- (110) CdP$_2$Sn chalcopyrite surface, 6.3-Å-thick slab: HSE06@PBE ionization potential 5.70 eV
- (110) diamond-cubic Ge surface [Fd$\bar{3}$m, #227], 6.0-Å-thick slab passivated with hydrogen: PBE electron affinity 3.54 eV
- GeO$_4$Si [P2$_1$/c, #14]: LDA (remark: doubtful: it includes the strain energy of another functional's geometry) E$_f$ -2.56 eV atom⁻¹
- thortveitite-type Mn2P2O7 [C2/m]: PET-OMat-S (machine-learned potential) mean atomic volume 11.9 Å³ per atom; vs lab value: volume 11.45 Å³/atom (diffraction)